DFT results

hexagonal MgScGa (10-10) surface (P63/mmc), 16.4 Å thick layer by HSE -> calculated bandgap 0.00 eV
PdPt3P2Te6 (C2/m) by HSE -> calculated bandgap 0.00 eV
SnZrBr6 (R-3), (11-20) surface, 10.2 Å film by HISS -> calculated bandgap 3.22 eV
Te2As2Se (R-3m), sheet, 3 layers by HSE03 -> calculated bandgap 0.87 eV; vs expt.: bulk Te2As2Se (amorphous): optical gap = 0.83 eV (298 K, glass; edge at 15% transmission, 0.178 cm thick (absorption about 8 cm-1), optical transmission)
monoclinic AgSnMnTe3 (010) surface (P21/m), 8.1 Å thick layer by HISS -> calculated bandgap 0.00 eV
MnCo5 (P4/mmm), (110) surface, 6.9 Å film by HSE -> calculated bandgap 0.00 eV
rhombohedral Ca2NBr (calcium nitride bromide) (R-3m) by HSE06@PBE -> calculated bandgap 3.74 eV
orthorhombic BaLaCuS3 (Cmcm) by GW (G0W0@r2SCAN) -> calculated bandgap 2.04 eV
monoclinic Cd3ZnTe3Se (Cm) by HSE -> calculated bandgap 1.67 eV
monoclinic Pd8AuIn2 (001) surface (C2/m), 18.1 Å thick layer by r2SCAN-L -> calculated bandgap 0.00 eV
LaY2In3 (P4/mmm) by r²SCAN -> calculated bandgap 0.00 eV
LiAuC2 (P-6m2) by HISS+SOC -> calculated bandgap 2.36 eV
tetragonal MgNb2Rh3 (110) surface (P4/mmm), 6.2 Å thick layer by HISS -> calculated bandgap 0.00 eV
monoclinic ordered GaSe0.5S0.5 (Pm) by HSE12s -> calculated bandgap 2.07 eV
rhombohedral BaAu3Si (11-20) surface (R3m), 13.5 Å thick layer by HSE -> calculated bandgap 0.00 eV
orthorhombic BaSrGe3 (001) surface (Cmcm), 4.2 Å thick layer by GGA-PBEsol -> calculated bandgap 0.00 eV
tetragonal Cu2CrSe4 (I-42m), isolated sheet, 3-layer by HISS -> calculated bandgap 1.20 eV
rhombohedral Hf3ZrIr2Ga6 (R3m) by GGA-PBEsol -> calculated bandgap 0.00 eV
orthorhombic Lu2ZrO5 (001) surface (Cmcm), 10.7 Å thick layer by GGA-PBEsol -> calculated bandgap 3.20 eV
Ti2In (P63/mmc), (11-20) surface, 7.0 Å film by HSE -> calculated bandgap 0.00 eV
Ge2Si3 (C2/c), (110) surface, 9.4 Å film, hydrogen-capped by r²SCAN -> calculated bandgap 1.58 eV
rhombohedral Sc2AsTe (10-10) surface (R-3m), 11.3 Å thick layer by r2SCAN+rVV10 -> calculated bandgap 0.00 eV
tetragonal Ir5Co4 (100) surface (I4/mmm), 7.8 Å thick layer by r2SCAN+rVV10 (remark: not the ground state) -> calculated bandgap 0.00 eV
Ba2AuP, slab cut parallel to the (110) plane, thickness: approx. 8 Å, indexing: ordered cell, substitution: Sb for outermost P by TASK -> calculated bandgap 0.79 eV
tetragonal MgIrZn (I4mm) by HSE -> calculated bandgap 0.00 eV
cubic Pd2ZnIn (110) surface (Fm-3m), 8.9 Å thick layer by HSE -> calculated bandgap 0.00 eV
tetragonal IrIn2 (I4/mcm) by r²SCAN -> calculated bandgap 0.00 eV
tetragonal In2AlN3 (100) surface (I-4m2), 5.1 Å thick layer by GGA-PBEsol -> calculated bandgap 0.47 eV
orthorhombic SrMgGe (100) surface (Pnma), 7.8 Å thick layer by HSE -> calculated bandgap 0.23 eV
cubic barium stannate (Pm-3m) by DD-RSH-CAM -> calculated bandgap 3.95 eV; vs expt.: band gap = 2.95 eV (cubic perovskite, single crystal, optical transmission)
tetragonal Tl2PtCl5Br (100) surface (I4mm), 10.4 Å thick layer by HSE -> calculated bandgap 2.80 eV
cubic MgPt3 (Pm-3m) by HISS -> calculated bandgap 0.00 eV